NbWS2Se2, sheet, under +1.6% of biaxial strain in its plane; PBE; unit-cell edge length a: 3.395 Å; b-axis length: 5.893 Å; z_max − z_min of the atomic positions: 3.213 Å
W2SSe2Te in No. 156, substitutional bromine impurity at the selenium site (Br_Se) (site 3 of 4), dopant: Br, 25%; rev-vdW-DF2; unit-cell edge length a: 3.319 Å; length of lattice vector c: 26.77 Å; mean dopant–neighbour distance over the 3 closest atoms: 2.729 Å; relative change in mean atomic volume: 1.186 %
Hg2STe in No. 160, substitutional lithium impurity at the mercury site (Li_Hg) (next to 3 S and 1 Te), 1 in every 14 substituted; LDA; unit-cell edge length a: 4.291 Å; length of lattice vector c: 21.43 Å; mean dopant–neighbour distance over the 4 closest atoms: 2.568 Å; relative change in mean atomic volume: -2.027 %
HfSiO4 in No. 65; PBEsol; unit-cell edge length a: 6.329 Å; b-axis length: 6.501 Å; length of lattice vector c: 2.945 Å; calculated density: 7.414 g/cm³; mean nearest-neighbour (NN) spacing: 1.848 Å; min. internuclear distance: 1.768 Å [measured: HfSiO4 (phase not stated): density = 6.97 g/cm³]
TiMoSe4 in No. 187; r2SCAN+D3(BJ); unit-cell edge length a: 3.386 Å; length of lattice vector c: 12.82 Å
HfSeTe in No. 156; PBE+D3(BJ); unit-cell edge length a: 3.793 Å; length of lattice vector c: 6.371 Å
TaNbC2 in No. 166, substitutional vanadium impurity at the tantalum site, 1 in every 7 substituted; r²SCAN; unit-cell edge length a: 3.151 Å; length of lattice vector c: 15.45 Å; mean dopant–neighbour distance over the 6 closest atoms: 2.207 Å; relative change in mean atomic volume: -1.014 %
GaAl3As4 in No. 10, substitutional silicon impurity at the aluminum site (Si_Al) (site 3 of 3), 1 in every 12 substituted; PBE; unit-cell edge length a: 6.085 Å; b-axis length: 3.805 Å; length of lattice vector c: 6.548 Å; mean dopant–neighbour distance over the 6 closest atoms: 2.611 Å; relative change in mean atomic volume: -0.105 %
GeSb2Te4 in No. 166, substitutional bismuth impurity at the antimony site (Bi_Sb), 1 in every 8 substituted; PBEsol; unit-cell edge length a: 4.251 Å; length of lattice vector c: 39.03 Å; mean dopant–neighbour distance over the 6 closest atoms: 3.137 Å; relative change in mean atomic volume: 0.788 %
Mg2PBr in No. 160; PBE; unit-cell edge length a: 4.280 Å; length of lattice vector c: 21.46 Å
Zr3CN2 in Fmmm; PBE; unit-cell edge length a: 4.630 Å; b-axis length: 4.631 Å; length of lattice vector c: 13.94 Å; calculated density: 6.972 g/cm³; mean nearest-neighbour (NN) spacing: 2.306 Å; mean bond length at the Zr site for 6-fold coordination: 2.318 Å
AuPS4 in No. 82, substitutional silicon impurity at the gold site (Si_Au), 1 in every 4 substituted; r²SCAN; unit-cell edge length a: 6.171 Å; length of lattice vector c: 7.340 Å; mean dopant–neighbour distance over the 4 closest atoms: 2.153 Å; relative change in mean atomic volume: 1.100 %
MgZnO2 in P3m1, F substituting for O (next to 3 Mg and 1 Zn), 1 in 18; PBE; unit-cell edge length a: 3.319 Å; length of lattice vector c: 5.243 Å; mean dopant–neighbour distance over the 4 closest atoms: 2.192 Å; relative change in mean atomic volume: 1.873 %
LiHgP in No. 160, substitutional indium impurity at the mercury site (In_Hg), (111)-oriented, in-plane biaxial strain of +3%, 1 of 8 sites doped; PBE; unit-cell edge length a: 4.486 Å; length of lattice vector c: 10.55 Å; mean dopant–neighbour distance over the 4 closest atoms: 2.667 Å; relative change in mean atomic volume: 0.522 %
NdPd2Si2 in I4/mmm, under +1.6% of biaxial strain in the (001) plane; PBEsol; unit-cell edge length a: 4.203 Å; length of lattice vector c: 9.884 Å [measured: unstrained NdPd2Si2 (I4/mmm): a = 4.203, c = 9.891 Å (powder, diffraction)]
phenacite-type Ge3N4, substitutional carbon impurity at the nitrogen site (C_N) (site 1 of 2), 1 in every 24 substituted; PBEsol; unit-cell edge length a: 8.097 Å; length of lattice vector c: 3.079 Å; mean dopant–neighbour distance over the 3 closest atoms: 1.893 Å; relative change in mean atomic volume: 0.804 %